Computed values

DFT-PBEsol run on Sn2GeSiO8 [I-4, no. 82] finished: unit cell dimension a = 4.757 angstrom, lattice parameter c = 10.70 angstrom, mass per unit volume = 6.395 g/cm^3, mean nearest-neighbour distance = 1.787 angstrom, average distance between Sn and its 4 nearest neighbours = 2.095 angstrom
DFT-PBE run on Cd2Zn3S3Te2 [R3m, no. 160] finished: unit cell dimension a = 4.179 angstrom, lattice parameter c = 51.88 angstrom, mass per unit volume = 4.903 g/cm^3, mean nearest-neighbour distance = 2.517 angstrom, minimum interatomic distance = 2.351 angstrom
DFT-PBE run on Ir2PtNiSi4 [Pm] finished: unit cell dimension a = 5.418 angstrom, lattice parameter b = 3.495 angstrom, lattice parameter c = 6.014 angstrom, mass per unit volume = 10.94 g/cm^3, mean nearest-neighbour distance = 2.394 angstrom, average distance between Pt and its 10 nearest neighbours = 2.646 angstrom
r2SCAN+D3(BJ) run on demicheleite-(Br) (BiSBr) [Pnma] finished: unit cell dimension a = 8.236 angstrom, lattice parameter b = 4.059 angstrom, lattice parameter c = 9.857 angstrom [measured: a = 8.155, b = 4.064, c = 9.86 Å (powder X-ray diffraction, on the paper's own axes)]
DFT-PBEsol run on ZrTaN2 [P-3m1, no. 164] finished: unit cell dimension a = 3.001 angstrom, lattice parameter c = 5.839 angstrom, mass per unit volume = 10.95 g/cm^3, mean nearest-neighbour distance = 2.235 angstrom, minimum interatomic distance = 2.204 angstrom
DFT-PBEsol run on TaNb3, film, in (110) orientation,, film thickness ~12 Å finished: unit cell dimension a = 4.629 angstrom, lattice parameter b = 6.547 angstrom, mean nearest-neighbour distance = 2.768 angstrom, thickness t measured between outermost atomic centres = 9.076 angstrom
DFT-PBEsol run on GeSiCSn [P3m1] finished: unit cell dimension a = 3.704 angstrom, lattice parameter c = 6.174 angstrom
DFT-PBE run on Ga3AlN4 [P3m1, no. 156], N-site O (site 3 of 4), 1-in-16 replacement finished: unit cell dimension a = 3.207 angstrom, lattice parameter c = 10.45 angstrom, average distance from the dopant site to its 4 nearest neighbors = 2.034 angstrom, relative change in volume per atom = 1.336 %
DFT-PBEsol run on Co3NiGeSi3 [R3, no. 146] finished: unit cell dimension a = 6.271 angstrom, lattice parameter c = 7.756 angstrom
DFT-PBE run on tantalum pentoxide [Cmmm, no. 65] finished: unit cell dimension a = 3.871 angstrom, lattice parameter b = 13.14 angstrom, lattice parameter c = 3.889 angstrom, mass per unit volume = 7.418 g/cm^3, mean nearest-neighbour distance = 1.949 angstrom, minimum interatomic distance = 1.915 angstrom [measured: Ta2O5 (phase not stated): density = 8.2 g/cm³ (given as specific gravity)]
PBE+D3(BJ) run on Ga2TeSe [R3m, no. 160], Se-site Cl, (0001) biaxial strain ε_∥ = -1% (ordered-cell indexing), 7.69% Cl finished: unit cell dimension a = 3.899 angstrom, lattice parameter c = 24.41 angstrom, average distance from the dopant site to its 3 nearest neighbors = 2.603 angstrom, relative change in volume per atom = -0.302 %
DFT-PBEsol run on W3Mo3B2P2 [Amm2] finished: unit cell dimension a = 3.068 angstrom, lattice parameter b = 9.756 angstrom, lattice parameter c = 8.440 angstrom, mass per unit volume = 12.13 g/cm^3, mean nearest-neighbour distance = 2.256 angstrom, average distance between Mo and its 4 nearest neighbours = 2.321 angstrom
DFT-PBE run on Fe3Co2, (0001) film, about 8 Å thick ({111} on the underlying cubic axes) finished: unit cell dimension a = 4.019 angstrom, mean nearest-neighbour distance = 2.365 angstrom, thickness t measured between outermost atomic centres = 7.017 angstrom
DFT (LDA) run on Pb2ZrTiO4S2 [I4mm, no. 107], S-site N (next to 1 Zr), 1-in-6 replacement finished: unit cell dimension a = 5.502 angstrom, lattice parameter c = 10.48 angstrom, average distance from the dopant site to its nearest neighbor = 2.036 angstrom, relative change in volume per atom = -5.465 %
DFT (LDA) run on LiBSe2 [P3m1, no. 156] finished: unit cell dimension a = 3.505 angstrom, lattice parameter c = 6.462 angstrom, mass per unit volume = 4.243 g/cm^3, mean nearest-neighbour distance = 2.079 angstrom, minimum interatomic distance = 1.892 angstrom
DFT-PBE run on wolframite-type manganese molybdate [P2/c, no. 13] (remark: not the ground state) finished: unit cell dimension a = 4.763 angstrom, lattice parameter b = 5.800 angstrom, lattice parameter c = 4.975 angstrom, mass per unit volume = 5.192 g/cm^3, mean nearest-neighbour distance = 1.884 angstrom, ∠(a, c) of the conventional cell = 90.72 deg [measured: MnMoO4 (α, C2/m): density = 4.178 g/cm³ (from lattice constants)]
DFT-PBEsol run on ScIn3O6 [R3, no. 146], Sc-site Sn, 1-in-4 replacement finished: unit cell dimension a = 5.490 angstrom, lattice parameter c = 14.53 angstrom, average distance from the dopant site to its 6 nearest neighbors = 2.116 angstrom, relative change in volume per atom = 1.156 %
DFT-PBEsol run on VRu2Fe [Fm-3m, no. 225], vanadium-site Ta, 1-in-8 replacement finished: unit cell dimension a = 5.935 angstrom, average distance from the dopant site to its 8 nearest neighbors = 2.615 angstrom, relative change in volume per atom = 1.367 %
DFT-PBEsol run on Al3GaO6 [R3], Sn substituting for Al (site 3 of 3), 1 in 12 finished: unit cell dimension a = 4.904 angstrom, lattice parameter c = 13.18 angstrom, average distance from the dopant site to its 6 nearest neighbors = 2.170 angstrom, relative change in volume per atom = 3.462 %
DFT-PBE run on Li2TaNbO6 [R-3, no. 148] finished: unit cell dimension a = 5.210 angstrom, lattice parameter c = 13.85 angstrom, mass per unit volume = 5.870 g/cm^3, mean nearest-neighbour distance = 1.998 angstrom, minimum interatomic distance = 1.995 angstrom
DFT-PBEsol run on rock-salt ZnO [Fm-3m] finished: unit cell dimension a = 4.265 angstrom, mass per unit volume = 6.967 g/cm^3, mean nearest-neighbour distance = 2.132 angstrom, average distance between Zn and its 6 nearest neighbours = 2.132 angstrom [measured: a = 4.28 Å (rock salt, high-pressure allotrope), density = 6.91 g/cm³ (rock salt)]
DFT-PBEsol run on Li2AgAl [F-43m] finished: unit cell dimension a = 6.226 angstrom [measured: a = 6.35 Å]
DFT-PBEsol run on Al2AsSb [R3m, no. 160], Sb-site Se, 1-in-7 replacement finished: unit cell dimension a = 4.161 angstrom, lattice parameter c = 20.46 angstrom, average distance from the dopant site to its 4 nearest neighbors = 2.550 angstrom, relative change in volume per atom = -1.814 %
rev-vdW-DF2 run on Ge2SSe [Pmn21, no. 31] finished: unit cell dimension a = 3.785 angstrom, lattice parameter b = 21.61 angstrom, lattice parameter c = 4.366 angstrom